{"formula": "Ti2PdZn(110) surface", "sg": "P4mm, No. 99", "case": "d_slab = 9.0 Å", "xc": "DFT-PBE", "work function Φ [eV]": 4.3}
{"formula": "Cr3Te4(110) surface", "sg": "C2/m, No. 12", "case": "d_slab = 3.7 Å", "xc": "DFT-PBE", "work function Φ [eV]": 4.5, "measured": "Cr3Te4 (C2/m): work function = 5.49 eV (film, 7 nm, synchrotron photoemission)"}